DFT results

Ga2SeTe2 (R3m), on the lattice of Sb2SeTe2
functional: rev-vdW-DF2
remark: doubtful: a control may not isolate what it is meant to, or may not be quite as described
calculated band gap: 0.00 eV
experiment: unstrained Ga2SeTe2 (defect zincblende with ordered vacancy planes, F-43m): band gap 1.22 eV (optical transmission and reflectance)